Relaxed structures from a DFT study of Zr on Sb's site in Sb2Se3 (Pnma)

They can include metastable forms and reference structures, such as a clean host or a free molecule. Learned potentials proposed many of the starting structures, and made any amorphous part.

A periodic cell (Sb23Se36Zr, charge +1), relaxed in r2SCAN+rVV10:
60
Lattice="0 0 -11.609 0 -11.9659 0 -12.0115 0 0" pbc="T T T"
Sb -4.24 -8.923 -11.219
Sb -4.257 -4.961 -11.154
Sb -4.248 -1.009 -11.213
Se -10.486 -5.011 -11.048
Se -10.704 -0.967 -10.866
Se -10.695 -9.066 -10.849
Se -6.576 -8.996 -10.088
Se -6.634 -4.979 -10.096
Se -6.591 -0.967 -10.082
Sb -11.743 -3.047 -9.654
Sb -11.731 -6.961 -9.629
Zr -0.114 -10.983 -9.541
Se -3.255 -10.962 -9.388
Se -3.433 -6.963 -9.374
Se -3.435 -2.983 -9.371
Se -9.65 -10.991 -8.264
Se -9.537 -6.946 -8.11
Se -9.547 -3.047 -8.116
Sb -5.598 -6.963 -7.794
Sb -5.602 -2.95 -7.792
Sb -5.481 -10.936 -7.692
Se -0.652 -9.075 -7.543
Se -0.655 -0.904 -7.528
Se -0.706 -4.997 -7.192
Sb -10.272 -9.067 -6.445
Se -4.407 -8.901 -6.357
Se -4.459 -4.95 -6.424
Sb -10.273 -0.966 -6.441
Se -4.404 -0.997 -6.366
Sb -10.291 -5.005 -6.237
Se -7.525 -10.998 -5.28
Sb -1.742 -6.942 -5.254
Sb -1.745 -3.035 -5.28
Sb -1.758 -10.959 -5.207
Se -7.571 -7.008 -5.201
Se -7.572 -3.019 -5.2
Se -11.33 -10.975 -4.367
Se -11.339 -7.064 -4.328
Se -11.352 -2.933 -4.342
Sb -6.393 -5.008 -3.866
Sb -6.413 -8.996 -3.839
Sb -6.416 -1.021 -3.832
Se -2.471 -4.975 -3.529
Se -2.472 -9.019 -3.441
Se -2.473 -0.938 -3.45
Se -8.565 -8.994 -2.229
Se -8.515 -4.987 -2.216
Se -8.57 -0.983 -2.229
Sb -0.233 -8.934 -1.902
Sb -0.187 -4.954 -1.931
Sb -0.239 -0.993 -1.928
Se -5.375 -10.968 -1.492
Se -5.359 -6.991 -1.489
Se -5.367 -2.974 -1.485
Se -1.504 -6.919 -0.689
Se -1.524 -2.998 -0.7
Se -1.431 -10.969 -0.473
Sb -7.741 -10.981 -0.407
Sb -7.737 -7.006 -0.422
Sb -7.746 -2.988 -0.413

A periodic cell (Sb23Se36Zr, charge -1), relaxed in r2SCAN+rVV10:
60
Lattice="0 0 -11.609 0 -11.9659 0 -12.0115 0 0" pbc="T T T"
Se -1.641 -10.57 -11.404
Se -10.502 -5.011 -11.103
Sb -4.211 -5.009 -11.137
Sb -4.296 -0.98 -11.112
Sb -4.318 -9.002 -11.037
Se -10.66 -0.942 -11.013
Se -10.486 -9.091 -10.931
Se -6.636 -4.968 -10.062
Se -6.685 -1.004 -10.073
Se -6.746 -8.947 -10.004
Sb -11.856 -6.948 -9.825
Sb -11.78 -2.99 -9.782
Zr -11.83 -10.975 -9.489
Se -3.493 -6.965 -9.285
Se -3.457 -2.966 -9.322
Se -3.656 -10.968 -9.198
Se -9.433 -10.994 -8.268
Se -9.541 -6.948 -8.268
Se -9.53 -3.071 -8.302
Sb -5.704 -6.93 -7.766
Sb -5.653 -2.961 -7.775
Se -0.596 -0.912 -7.669
Sb -5.826 -10.921 -7.643
Se -0.586 -9.097 -7.629
Se -0.71 -5.012 -7.355
Sb -10.212 -8.97 -6.525
Sb -10.226 -1.033 -6.534
Se -4.56 -8.938 -6.363
Sb -10.285 -5.047 -6.398
Se -4.517 -4.933 -6.388
Se -4.54 -0.939 -6.344
Sb -1.75 -10.957 -5.277
Sb -1.694 -3.113 -5.348
Sb -1.688 -7.061 -5.22
Se -7.612 -3.008 -5.166
Se -7.607 -10.997 -5.092
Se -7.583 -7.018 -5.147
Se -11.239 -11.022 -4.635
Se -11.235 -7.064 -4.514
Se -11.285 -2.982 -4.534
Sb -6.372 -9 -3.783
Sb -6.411 -5.008 -3.807
Sb -6.385 -1.044 -3.825
Se -2.44 -5.029 -3.586
Se -2.308 -0.867 -3.454
Se -2.321 -9.102 -3.448
Se -8.56 -8.961 -2.208
Se -8.556 -4.971 -2.22
Se -8.549 -0.981 -2.192
Sb -11.92 -0.832 -2.193
Sb -0.241 -4.928 -1.793
Sb -0.015 -9.664 -1.597
Se -5.368 -6.963 -1.462
Se -5.379 -10.935 -1.428
Se -5.372 -2.968 -1.443
Se -1.454 -2.819 -0.791
Se -1.568 -6.759 -0.562
Sb -7.784 -10.95 -0.404
Sb -7.751 -6.962 -0.404
Sb -7.75 -2.994 -0.367

A periodic cell (Sb23Se36Zr, atomic moments summing to 0.5 μB), relaxed in r2SCAN+rVV10 with forces of up to 0.12 eV/Å left:
60
Lattice="0 0 -11.609 0 -11.9659 0 -12.0115 0 0" pbc="T T T"
Sb -4.204 -8.937 -11.204
Sb -4.24 -4.953 -11.151
Sb -4.247 -0.986 -11.21
Se -10.504 -5.027 -11.059
Se -10.644 -9.066 -10.885
Se -10.708 -0.965 -10.904
Se -6.583 -8.989 -10.087
Se -6.628 -4.975 -10.093
Se -6.598 -0.975 -10.081
Sb -11.744 -3.052 -9.692
Sb -11.773 -7.003 -9.632
Zr -0.119 -10.953 -9.54
Se -3.303 -10.945 -9.382
Se -3.436 -6.961 -9.367
Se -3.438 -2.975 -9.366
Se -9.647 -10.985 -8.271
Se -9.548 -6.964 -8.133
Se -9.548 -3.058 -8.147
Sb -5.614 -6.965 -7.797
Sb -5.616 -2.944 -7.799
Sb -5.526 -10.933 -7.705
Se -0.643 -9.066 -7.54
Se -0.671 -0.906 -7.53
Se -0.714 -5.01 -7.222
Sb -10.285 -0.976 -6.466
Sb -10.254 -9.065 -6.448
Se -4.422 -8.911 -6.372
Se -4.471 -4.949 -6.429
Se -4.424 -0.985 -6.376
Sb -10.304 -5.008 -6.254
Sb -1.741 -6.953 -5.255
Sb -1.741 -3.029 -5.29
Se -7.535 -10.992 -5.247
Sb -1.747 -10.966 -5.187
Se -7.569 -7.012 -5.192
Se -7.576 -3.019 -5.19
Se -11.309 -10.985 -4.373
Se -11.344 -2.949 -4.378
Se -11.337 -7.052 -4.348
Sb -6.381 -5.008 -3.866
Sb -6.393 -8.997 -3.829
Sb -6.411 -1.022 -3.822
Se -2.473 -4.975 -3.539
Se -2.46 -9.021 -3.429
Se -2.454 -0.937 -3.438
Se -8.553 -8.992 -2.223
Se -8.51 -4.993 -2.217
Se -8.562 -0.976 -2.219
Sb -0.198 -4.951 -1.922
Sb -0.18 -1.008 -1.919
Sb -0.213 -8.949 -1.847
Se -5.367 -10.961 -1.482
Se -5.351 -6.988 -1.48
Se -5.372 -2.973 -1.476
Se -1.519 -6.921 -0.669
Se -1.53 -2.994 -0.7
Sb -7.749 -10.966 -0.389
Se -1.423 -10.921 -0.41
Sb -7.729 -7.01 -0.408
Sb -7.758 -2.998 -0.409

A periodic cell (Sb23Se36Zr, charge +2, atomic moments summing to 0.7 μB), relaxed in r2SCAN+rVV10 with forces of up to 0.11 eV/Å left:
60
Lattice="0 0 -11.609 0 -11.9659 0 -12.0115 0 0" pbc="T T T"
Sb -4.241 -8.907 -11.232
Sb -4.244 -1.003 -11.23
Sb -4.234 -4.954 -11.144
Se -10.469 -5.007 -10.993
Se -10.733 -9.109 -10.8
Se -10.721 -0.905 -10.809
Se -6.561 -8.991 -10.082
Se -6.617 -4.969 -10.094
Se -6.572 -0.958 -10.081
Sb -11.763 -3.036 -9.652
Sb -11.764 -6.955 -9.629
Zr -0.228 -10.974 -9.531
Se -3.213 -10.959 -9.389
Se -3.424 -6.963 -9.375
Se -3.415 -2.976 -9.377
Se -9.707 -10.989 -8.277
Se -9.552 -6.969 -8.103
Se -9.554 -3.018 -8.106
Sb -5.592 -6.96 -7.796
Sb -5.585 -2.949 -7.799
Sb -5.471 -10.929 -7.672
Se -0.696 -9.068 -7.502
Se -0.698 -0.915 -7.489
Se -0.712 -4.997 -7.209
Sb -10.309 -9.038 -6.444
Se -4.447 -4.949 -6.422
Sb -10.305 -0.955 -6.447
Se -4.392 -0.997 -6.359
Se -4.396 -8.889 -6.348
Sb -10.302 -4.99 -6.251
Se -7.517 -10.998 -5.308
Sb -1.738 -6.946 -5.258
Sb -1.754 -3.045 -5.276
Sb -1.75 -10.968 -5.222
Se -7.568 -7.006 -5.214
Se -7.566 -3.022 -5.216
Se -11.334 -10.981 -4.322
Se -11.317 -7.073 -4.336
Se -11.342 -2.935 -4.343
Sb -6.409 -8.991 -3.853
Sb -6.384 -5.002 -3.894
Sb -6.41 -1.018 -3.847
Se -2.455 -4.996 -3.51
Se -2.471 -0.973 -3.456
Se -2.466 -9.017 -3.444
Se -8.562 -8.989 -2.234
Se -8.497 -4.986 -2.217
Se -8.561 -0.975 -2.237
Sb -0.245 -1.013 -1.965
Sb -0.24 -8.969 -1.93
Sb -0.188 -4.979 -1.926
Se -5.366 -10.968 -1.505
Se -5.336 -6.992 -1.492
Se -5.341 -2.971 -1.493
Se -1.491 -6.941 -0.68
Se -1.503 -3.015 -0.686
Se -1.448 -10.986 -0.51
Sb -7.733 -10.978 -0.422
Sb -7.717 -7.005 -0.431
Sb -7.719 -2.986 -0.426

A periodic cell (Sb23Se36Zr, charge +1), relaxed in r2SCAN+rVV10:
60
Lattice="0 0 -11.609 0 -11.9659 0 -12.0115 0 0" pbc="T T T"
Sb -4.397 -9.042 -11.267
Sb -4.307 -4.965 -11.152
Sb -4.412 -0.908 -11.246
Se -10.301 -9.237 -11.081
Se -10.339 -0.837 -11.065
Se -10.46 -5.017 -10.946
Se -6.807 -9.06 -10.193
Se -6.818 -0.906 -10.181
Se -6.701 -4.986 -10.131
Sb -11.628 -10.993 -9.584
Sb -11.556 -6.96 -9.491
Sb -11.554 -3.044 -9.508
Se -3.544 -10.961 -9.409
Se -3.547 -7.019 -9.423
Se -3.572 -2.939 -9.398
Se -9.491 -10.986 -8.015
Se -9.367 -7.044 -8.048
Se -9.381 -2.97 -8.047
Sb -5.635 -6.964 -7.777
Sb -5.648 -10.939 -7.722
Sb -5.667 -2.974 -7.742
Se -0.475 -5.019 -7.578
Se -0.587 -8.967 -7.294
Se -0.589 -1.017 -7.305
Se -4.471 -8.947 -6.405
Se -4.492 -4.958 -6.427
Se -4.479 -0.966 -6.407
Sb -10.166 -5.014 -6.265
Sb -10.216 -8.994 -6.191
Sb -10.225 -1.024 -6.194
Sb -1.69 -10.956 -5.453
Sb -1.735 -6.996 -5.303
Sb -1.752 -2.951 -5.289
Se -7.565 -10.984 -5.175
Se -7.571 -7.026 -5.12
Se -7.57 -2.971 -5.118
Se -11.341 -10.977 -4.351
Se -11.328 -6.934 -4.371
Se -11.333 -3.061 -4.383
Sb -6.42 -5.006 -3.781
Sb -6.435 -9.026 -3.714
Sb -6.43 -0.974 -3.724
Se -2.469 -8.955 -3.591
Se -2.473 -0.999 -3.588
Se -2.481 -4.979 -3.517
Se -8.608 -4.99 -2.256
Se -8.602 -9.075 -2.163
Se -8.6 -0.905 -2.159
Sb -0.301 -8.952 -1.986
Sb -0.295 -0.965 -1.978
Sb -0.32 -4.957 -1.912
Se -5.447 -6.983 -1.512
Se -5.45 -2.987 -1.515
Se -5.67 -10.965 -1.378
Se -1.543 -10.942 -0.701
Se -1.487 -6.987 -0.607
Se -1.485 -2.92 -0.61
Sb -7.819 -6.988 -0.441
Sb -7.822 -3.014 -0.45
Zr -8.14 -10.983 -0.167

A periodic cell (Sb23Se36Zr, charge -1), relaxed in r2SCAN+rVV10:
60
Lattice="0 0 -11.609 0 -11.9659 0 -12.0115 0 0" pbc="T T T"
Sb -4.326 -9.092 -11.31
Sb -4.334 -0.922 -11.273
Se -10.24 -5.005 -11.238
Sb -4.239 -4.994 -11.163
Se -10.118 -9.237 -11.116
Se -10.13 -0.803 -11.062
Se -6.746 -9.077 -10.243
Se -6.645 -5.013 -10.163
Se -6.759 -0.937 -10.229
Sb -11.501 -10.979 -9.763
Sb -11.792 -6.503 -9.747
Sb -11.788 -3.53 -9.696
Se -3.518 -10.982 -9.411
Se -3.507 -7.044 -9.433
Se -3.553 -2.964 -9.4
Se -9.632 -6.834 -7.996
Se -9.625 -3.128 -7.995
Se -9.49 -10.936 -7.939
Sb -5.645 -10.959 -7.758
Sb -5.636 -6.989 -7.827
Sb -5.686 -2.984 -7.779
Se -0.72 -8.915 -7.205
Se -0.708 -0.991 -7.236
Se -0.756 -4.959 -6.916
Se -4.438 -8.968 -6.456
Se -4.478 -4.975 -6.487
Se -4.449 -0.986 -6.461
Sb -10.322 -8.907 -6.248
Sb -10.333 -1.02 -6.243
Sb -10.279 -4.971 -6.101
Sb -1.736 -10.924 -5.375
Sb -1.804 -2.929 -5.256
Se -7.502 -11.019 -5.184
Se -7.501 -7.065 -5.174
Sb -1.815 -6.961 -5.246
Se -7.507 -2.993 -5.165
Se -11.372 -10.951 -4.294
Se -11.455 -7.007 -4.159
Se -11.434 -2.901 -4.176
Sb -6.331 -5.04 -3.857
Sb -6.345 -9.055 -3.767
Sb -6.34 -1.007 -3.764
Se -2.6 -4.936 -3.456
Se -2.522 -9.019 -3.427
Se -2.527 -0.896 -3.422
Se -8.508 -5.013 -2.335
Se -8.516 -9.087 -2.227
Se -8.52 -0.943 -2.22
Sb -0.315 -8.977 -1.993
Sb -0.358 -4.936 -2.035
Sb -0.332 -0.933 -1.968
Se -5.34 -7.001 -1.559
Se -5.343 -3.018 -1.553
Se -5.597 -10.994 -1.408
Se -1.477 -6.927 -0.605
Se -1.473 -2.958 -0.564
Se -1.464 -10.929 -0.484
Sb -7.727 -7.018 -0.509
Sb -7.73 -3.02 -0.518
Zr -8.127 -11.002 -0.212

A periodic cell (Sb47Se72Zr, charge +1), relaxed in r2SCAN+rVV10:
120
Lattice="0 11.9659 11.609 0 11.9659 -11.609 -12.0115 0 11.609" pbc="T T T"
Se -0.63 10.974 -7.328
Se -0.635 14.973 -7.293
Sb -1.699 12.991 -5.465
Sb -1.774 9.028 -5.287
Sb -6.347 10.967 -3.792
Se -2.506 10.954 -3.571
Se -2.506 14.966 -3.596
Se -2.519 6.988 -3.538
Se -8.518 10.986 -2.242
Sb -0.329 3.012 -1.952
Sb -0.354 6.997 -1.96
Sb -0.307 10.968 -1.989
Sb -0.319 14.936 -2.041
Sb -0.36 18.927 -1.954
Se -5.361 8.979 -1.491
Se -5.336 12.973 -1.486
Se -5.361 16.96 -1.505
Se -1.519 12.948 -0.695
Se -1.54 5.002 -0.622
Se -1.489 9.01 -0.607
Se -1.476 16.887 -0.622
Se -1.553 20.952 -0.629
Sb -7.732 8.978 -0.426
Sb -7.726 12.964 -0.442
Sb -4.239 10.966 0.447
Sb -4.237 14.991 0.434
Sb -4.27 19.013 0.448
Sb -4.271 6.949 0.461
Se -10.47 11.033 0.586
Se -6.661 6.972 1.493
Se -6.616 10.973 1.51
Se -6.613 14.979 1.502
Sb -11.665 12.993 1.968
Se -3.545 4.911 2.205
Se -3.437 12.974 2.236
Se -3.463 17.014 2.236
Se -3.562 21.04 2.193
Se -3.465 8.949 2.254
Se -9.455 9.026 3.506
Se -9.481 12.986 3.519
Se -9.473 16.938 3.546
Sb -5.657 5 3.837
Sb -5.639 8.996 3.808
Sb -5.602 12.981 3.808
Sb -5.63 16.965 3.806
Sb -5.662 20.948 3.845
Se -0.542 18.866 4.086
Se -0.573 7.044 4.195
Se -0.605 10.977 4.349
Se -0.6 14.953 4.322
Se -4.461 2.981 5.174
Se -4.479 6.965 5.171
Se -4.46 10.975 5.187
Se -4.444 14.988 5.166
Se -4.468 18.987 5.169
Se -4.465 22.955 5.174
Sb -10.204 7.016 5.303
Sb -10.244 10.99 5.323
Sb -10.24 14.958 5.352
Sb -10.242 18.94 5.36
Sb -1.718 12.96 6.218
Sb -1.756 4.997 6.285
Sb -1.742 9.005 6.273
Sb -1.74 16.893 6.288
Se -7.518 1 6.44
Se -7.534 4.987 6.436
Se -7.551 12.99 6.406
Se -7.54 16.942 6.449
Se -7.533 20.953 6.446
Se -7.556 9.005 6.455
Se -11.345 8.926 7.2
Se -11.339 5.031 7.264
Se -11.366 12.956 7.268
Se -11.361 16.979 7.267
Sb -6.353 3.002 7.817
Sb -6.377 6.996 7.796
Sb -6.423 11.019 7.837
Sb -6.381 14.94 7.829
Sb -6.371 18.941 7.8
Se -2.513 10.98 8.042
Se -2.534 6.984 8.074
Se -2.513 14.977 8.055
Se -8.524 2.98 9.363
Se -8.552 6.959 9.351
Se -8.576 11.074 9.43
Se -8.532 14.887 9.41
Se -8.545 18.976 9.359
Sb -0.349 10.967 9.642
Se -5.427 8.994 10.079
Se -5.411 16.961 10.101
Se -5.628 12.985 10.188
Se -1.563 12.987 10.95
Sb -7.806 8.968 11.137
Sb -7.8 16.956 11.138
Sb -7.732 4.983 11.175
Zr -8.087 12.963 11.401
Sb -4.408 11.071 11.939
Sb -4.383 14.887 11.952
Se -10.222 14.632 12.078
Se -10.475 3.002 12.205
Se -10.351 11.052 12.173
Se -10.47 6.976 12.264
Se -10.503 18.994 12.254
Se -6.819 11.075 13
Se -6.795 14.862 13
Se -6.665 7.011 13.08
Sb -11.652 4.987 13.595
Sb -11.547 12.945 13.598
Sb -11.653 21.017 13.568
Sb -11.567 8.933 13.719
Se -3.558 12.966 13.802
Sb -11.594 17.099 13.804
Se -9.395 9.001 15.196
Se -9.45 12.945 15.227
Se -9.364 16.909 15.154
Sb -5.669 12.975 15.466
Sb -10.249 14.964 17.038
Sb -10.242 10.969 17.051
Se -11.365 8.959 18.92
Se -11.351 12.977 18.91

A periodic cell (Sb47Se72Zr, charge -1), relaxed in r2SCAN+rVV10:
120
Lattice="0 11.9659 11.609 0 11.9659 -11.609 -12.0115 0 11.609" pbc="T T T"
Se -0.65 14.904 -7.274
Se -0.72 10.897 -7.17
Sb -1.712 12.808 -5.384
Sb -1.782 8.9 -5.22
Sb -6.311 10.975 -3.793
Se -2.505 15.041 -3.529
Se -2.612 6.966 -3.39
Se -2.576 11.038 -3.438
Se -8.494 10.971 -2.263
Sb -0.282 18.965 -2.261
Sb -0.332 10.936 -2.051
Sb -0.258 14.867 -2.083
Sb -0.369 3.04 -2.018
Sb -0.396 7.004 -1.922
Se -5.341 8.958 -1.5
Se -5.365 12.936 -1.463
Se -5.384 16.939 -1.485
Se -1.542 17.038 -0.77
Se -1.566 20.875 -0.743
Se -1.458 13.085 -0.579
Se -1.547 4.934 -0.546
Se -1.475 9.048 -0.525
Sb -7.718 8.931 -0.449
Sb -7.795 12.891 -0.416
Sb -4.247 10.911 0.438
Sb -4.261 14.897 0.432
Sb -4.266 6.927 0.487
Se -10.464 11.053 0.485
Sb -4.263 18.994 0.483
Se -6.683 6.952 1.468
Se -6.643 10.931 1.489
Se -6.624 14.95 1.541
Sb -0.262 17.515 1.554
Sb -0.177 20.478 1.565
Sb -11.707 12.876 1.79
Se -3.607 4.909 2.244
Se -3.457 12.933 2.239
Se -3.477 16.974 2.232
Se -3.54 21.036 2.188
Se -3.517 8.923 2.281
Se -9.626 8.917 3.502
Se -9.52 12.842 3.515
Se -9.457 16.872 3.552
Sb -5.629 12.944 3.813
Sb -5.651 16.934 3.811
Sb -5.742 4.985 3.895
Sb -5.701 8.97 3.865
Sb -5.639 20.951 3.856
Se -0.522 7.079 4.115
Se -0.589 11.045 4.308
Se -0.693 15.037 4.44
Se -0.697 18.965 4.608
Se -4.437 14.945 5.145
Se -4.473 2.998 5.194
Se -4.509 6.949 5.186
Se -4.462 10.936 5.185
Se -4.451 18.972 5.155
Se -4.435 22.977 5.174
Sb -10.164 6.996 5.267
Sb -10.25 10.847 5.25
Sb -10.241 14.857 5.283
Sb -10.203 18.958 5.329
Sb -1.758 4.873 6.242
Sb -1.743 9.125 6.26
Sb -1.714 13.069 6.253
Sb -1.755 16.977 6.339
Se -7.523 12.954 6.411
Se -7.497 16.931 6.429
Se -7.484 20.95 6.427
Se -7.502 0.994 6.458
Se -7.528 4.97 6.491
Se -7.529 8.999 6.494
Se -11.357 16.995 7.216
Se -11.392 12.972 7.384
Se -11.443 4.979 7.516
Se -11.453 8.999 7.533
Sb -6.37 6.984 7.848
Sb -6.335 14.908 7.796
Sb -6.312 18.931 7.778
Sb -6.352 2.995 7.877
Sb -6.363 10.996 7.86
Se -2.526 7.002 7.979
Se -2.503 10.935 8.087
Se -2.579 14.892 8.139
Se -8.507 18.956 9.289
Se -8.544 2.971 9.387
Se -8.556 6.951 9.386
Se -8.549 11.045 9.42
Se -8.496 14.865 9.362
Sb -0.245 11.031 9.676
Se -5.423 8.988 10.103
Se -5.372 16.947 10.075
Se -5.624 12.985 10.202
Se -1.56 12.892 11.008
Sb -7.769 16.917 11.096
Sb -7.749 4.961 11.2
Sb -7.799 8.983 11.159
Zr -8.141 12.954 11.405
Sb -4.385 11.125 11.917
Se -10.136 14.728 12.034
Sb -4.371 14.91 11.954
Se -10.375 18.972 12.052
Se -10.451 2.951 12.249
Se -10.232 11.187 12.195
Se -10.476 6.927 12.317
Se -6.791 11.085 13.006
Se -6.799 14.877 12.982
Se -6.655 7.001 13.129
Sb -11.54 13.067 13.451
Sb -11.666 4.912 13.595
Sb -11.575 8.869 13.815
Se -3.558 12.986 13.811
Se -9.61 17.05 15.137
Se -9.354 9.048 15.2
Se -9.463 13.121 15.238
Sb -5.666 12.98 15.482
Sb -10.253 15.156 16.942
Sb -10.245 11.133 17.007
Se -11.338 8.974 18.864
Se -11.361 12.971 18.961

A periodic cell (Sb23Se36Zr, charge +1), relaxed in r2SCAN+rVV10 with forces of up to 0.14 eV/Å left:
60
Lattice="0 0 -11.609 0 -11.9659 0 -12.0115 0 0" pbc="T T T"
Sb -4.301 -4.97 -11.193
Sb -4.249 -8.938 -11.137
Sb -4.265 -1.009 -11.113
Se -10.423 -9.077 -10.984
Se -10.478 -5.04 -10.984
Se -10.456 -1.028 -10.977
Se -6.737 -9.092 -10.256
Se -6.755 -0.872 -10.252
Se -6.682 -4.995 -10.122
Sb -11.675 -11.015 -9.641
Sb -11.616 -7.045 -9.611
Sb -11.653 -3.038 -9.613
Se -3.514 -7.013 -9.356
Se -3.494 -10.971 -9.332
Se -3.534 -2.965 -9.336
Se -9.493 -3.014 -8.054
Se -9.518 -11 -8.036
Se -9.468 -7.014 -8.047
Sb -5.665 -10.954 -7.726
Sb -5.685 -6.968 -7.737
Sb -5.71 -2.99 -7.726
Se -0.634 -8.978 -7.287
Se -0.618 -5.009 -7.331
Se -0.643 -1.018 -7.285
Se -4.479 -4.968 -6.47
Se -4.493 -8.959 -6.385
Se -4.512 -0.979 -6.382
Sb -10.262 -5.016 -6.255
Sb -10.268 -9.014 -6.239
Sb -10.273 -1.03 -6.241
Sb -1.72 -10.965 -5.353
Sb -1.718 -6.982 -5.347
Sb -1.724 -2.983 -5.344
Se -7.565 -10.993 -5.19
Se -7.546 -6.995 -5.161
Se -7.565 -3.02 -5.167
Se -11.353 -10.985 -4.311
Se -11.36 -6.979 -4.299
Se -11.36 -3.026 -4.309
Sb -6.391 -9.008 -3.822
Sb -6.388 -5.003 -3.772
Sb -6.4 -1.015 -3.828
Se -2.473 -8.967 -3.55
Se -2.474 -1.002 -3.555
Se -2.532 -4.987 -3.546
Se -8.523 -9.088 -2.162
Se -8.568 -4.998 -2.246
Se -8.522 -0.897 -2.137
Sb -0.313 -8.946 -1.975
Sb -0.385 -4.967 -1.97
Sb -0.315 -0.982 -1.959
Se -5.183 -10.979 -1.669
Se -5.37 -6.975 -1.484
Se -5.382 -3.007 -1.487
Se -1.489 -10.942 -0.618
Se -1.537 -6.979 -0.606
Se -1.546 -2.942 -0.61
Zr -7.409 -10.967 -0.547
Sb -7.766 -6.994 -0.431
Sb -7.777 -3.02 -0.439

A periodic cell (Sb23Se36Zr, charge +1), relaxed in r2SCAN+rVV10 with forces of up to 0.14 eV/Å left:
60
Lattice="0 0 -11.609 0 -11.9659 0 -12.0115 0 0" pbc="T T T"
Sb -4.303 -8.943 -11.154
Sb -4.31 -4.934 -11.197
Sb -4.349 -0.944 -11.144
Se -10.35 -9.148 -11.032
Se -10.459 -5.012 -10.977
Se -10.43 -0.961 -11.008
Se -6.765 -9.026 -10.222
Se -6.805 -0.856 -10.211
Se -6.698 -4.961 -10.146
Sb -11.663 -10.998 -9.645
Sb -11.55 -7.021 -9.597
Sb -11.617 -3.015 -9.585
Se -3.527 -6.984 -9.388
Se -3.568 -2.915 -9.369
Se -3.525 -10.935 -9.348
Se -9.456 -2.981 -8.058
Se -9.521 -10.983 -8.033
Se -9.411 -7.017 -8.05
Sb -5.672 -6.931 -7.751
Sb -5.681 -10.909 -7.722
Sb -5.714 -2.95 -7.72
Se -0.571 -5.01 -7.426
Se -0.618 -8.955 -7.291
Se -0.625 -1.006 -7.301
Se -4.476 -4.928 -6.464
Se -4.494 -8.918 -6.395
Se -4.519 -0.941 -6.392
Sb -10.241 -5.004 -6.273
Sb -10.252 -9.001 -6.227
Sb -10.26 -1.01 -6.231
Sb -1.718 -10.943 -5.397
Sb -1.719 -6.97 -5.351
Sb -1.727 -2.954 -5.34
Se -7.577 -10.958 -5.193
Se -7.544 -6.965 -5.161
Se -7.557 -2.969 -5.16
Se -11.357 -10.967 -4.334
Se -11.353 -6.949 -4.324
Se -11.35 -3.024 -4.339
Sb -6.424 -8.978 -3.789
Sb -6.387 -4.976 -3.777
Sb -6.429 -0.965 -3.791
Se -2.475 -8.948 -3.576
Se -2.485 -0.984 -3.579
Se -2.513 -4.968 -3.546
Se -8.577 -4.953 -2.264
Se -8.57 -9.027 -2.194
Se -8.575 -0.88 -2.16
Sb -0.314 -8.936 -1.989
Sb -0.366 -4.942 -1.965
Sb -0.326 -0.96 -1.971
Se -5.392 -10.927 -1.55
Se -5.399 -6.947 -1.506
Se -5.411 -2.959 -1.498
Se -1.525 -10.924 -0.653
Se -1.507 -6.967 -0.609
Se -1.532 -2.917 -0.614
Zr -7.686 -10.92 -0.432
Sb -7.783 -6.933 -0.443
Sb -7.801 -2.984 -0.447

A periodic cell (Sb23Se36Zr, charge +1), relaxed in r2SCAN+rVV10 with forces of up to 0.18 eV/Å left:
60
Lattice="0 0 -11.609 0 -11.9659 0 -12.0115 0 0" pbc="T T T"
Sb -4.308 -4.966 -11.197
Sb -4.286 -8.95 -11.141
Sb -4.314 -0.978 -11.125
Se -10.374 -9.118 -11.017
Se -10.46 -5.024 -10.983
Se -10.441 -0.991 -10.999
Se -6.757 -9.064 -10.235
Se -6.784 -0.878 -10.225
Se -6.691 -4.985 -10.136
Sb -11.66 -11.006 -9.652
Sb -11.566 -7.032 -9.602
Sb -11.623 -3.029 -9.592
Se -3.513 -7.008 -9.372
Se -3.557 -2.947 -9.356
Se -3.508 -10.961 -9.339
Se -9.422 -7.019 -8.052
Se -9.461 -2.992 -8.059
Se -9.518 -10.99 -8.035
Sb -5.671 -10.941 -7.723
Sb -5.672 -6.96 -7.746
Sb -5.712 -2.98 -7.72
Se -0.577 -5.011 -7.4
Se -0.618 -8.964 -7.293
Se -0.626 -1.011 -7.297
Se -4.474 -4.958 -6.467
Se -4.489 -8.95 -6.391
Se -4.515 -0.97 -6.386
Sb -10.242 -5.007 -6.269
Sb -10.252 -9.003 -6.233
Sb -10.259 -1.015 -6.235
Sb -1.708 -10.952 -5.389
Sb -1.711 -6.978 -5.353
Sb -1.72 -2.961 -5.346
Se -7.574 -10.984 -5.193
Se -7.542 -6.988 -5.161
Se -7.56 -3.003 -5.159
Se -11.347 -10.975 -4.33
Se -11.349 -6.958 -4.32
Se -11.348 -3.028 -4.332
Sb -6.413 -9 -3.806
Sb -6.381 -4.998 -3.773
Sb -6.419 -0.998 -3.806
Se -2.47 -8.955 -3.573
Se -2.516 -4.977 -3.551
Se -2.474 -0.993 -3.576
Se -8.572 -4.983 -2.261
Se -8.551 -9.059 -2.183
Se -8.559 -0.902 -2.157
Sb -0.309 -8.938 -1.988
Sb -0.376 -4.951 -1.967
Sb -0.316 -0.969 -1.97
Se -5.293 -10.956 -1.601
Se -5.387 -6.97 -1.496
Se -5.4 -2.991 -1.492
Se -1.506 -10.93 -0.647
Se -1.513 -6.974 -0.608
Se -1.536 -2.925 -0.615
Zr -7.556 -10.948 -0.489
Sb -7.777 -6.958 -0.438
Sb -7.795 -3.004 -0.448
